DFT results

According to GGA-PBEsol, cristobalite-type germania (P4_12_12) has a static permittivity of 5.7. Experimentally, GeO2 (P42/mnm) has a static permittivity of 14.5 (single crystal, in the basal plane, infrared reflectance).
According to GGA-PBE, Cd2ZnS2Se (P3m1) has a volume of 25.2 Å³/atom.